Simulation summary

At the HSE06 level, molybdenum carbide (Mo2C) (Pnnm, #58) (on the lattice of Nb2C) shows a density of states within about 0.2 eV of the Fermi level of 0.507 states/eV per atom.

At the HSE06 level, delafossite AgAlO2 (R-3m, #166) shows a computed band gap of 2.83 eV. In the lab, it shows an optical gap of 3.6 eV (powder, diffuse reflectance).